Computed values

ZrPd2In (space group #225) by r2SCAN → formation energy -0.76 eV atom⁻¹
WC-type niobium nitride by PET-OMAD-S (machine-learned potential) → V/N 10.7 A^3/atom [observed: volume = 10.44 Å³/atom (diffraction)]
AuInAg2 (space group P4/mmm) by PET-OMat-S (machine-learned potential) → formation energy -0.03 eV atom⁻¹
La3Au3BiSbPH3 (space group #146) by HSE06 → V/N 20.2 A^3/atom
Mg3Zn3HfO8 (space group #12) by SevenNet-l3i5 (machine-learned potential) → formation energy -2.21 eV atom⁻¹
NiAs-type PtSn (space group #194) by HSE06 → formation energy -0.71 eV atom⁻¹ [observed: formation enthalpy = -117.2 kJ/mol (298 K, direct calorimetry)]
Mg2CuInS4 (space group #121) by r2SCAN → ε_s 7.9
BeMgCd2TeSe3 (space group #8) by r2SCAN → V/N 26.4 A^3/atom
CsRbK2I4 (space group #10) by HSE06 (remark: without LO-TO splitting) → highest Γ-point phonon frequency 106 cm^-1
ordered Hf0.25Ti0.75N (space group #221) by LDA → computed bandgap 0.00 eV
AgCuF6 (space group #149), under +2.4% shear between [11-20] and [1-100] by r2SCAN (remark: without LO-TO splitting) → highest Γ-point phonon frequency 490 cm^-1
InBNP (space group #156), under 5 GPa pressure by LAK → V/N 13.8 A^3/atom
Ag2SbS3 (space group Imm2) by r2SCAN → formation energy -0.17 eV atom⁻¹
CuVO3 (space group #63) by PBEsol+DMFT → largest screened d-shell local moment in the paramagnetic phase 0.672 Bohr magnetons, largest equal-time local magnetic moment of any d shell 1.665 Bohr magnetons, quasiparticle mass renormalisation 1.274
monoclinic arsenic triselenide (space group #14), uniaxial strain ε = -3% along [001] by HSE06+D3(BJ) → computed bandgap 1.53 eV [observed: unstrained As2Se3 (monoclinic, P21/c): optical gap = 2.0 eV (single crystal, 10 K, direct-transition fit to absorption edge)]
Ag3Al (space group #65), lattice parameters set to Zn3Al values by r2SCAN (remark: without LO-TO splitting) → highest Γ-point phonon frequency 291 cm^-1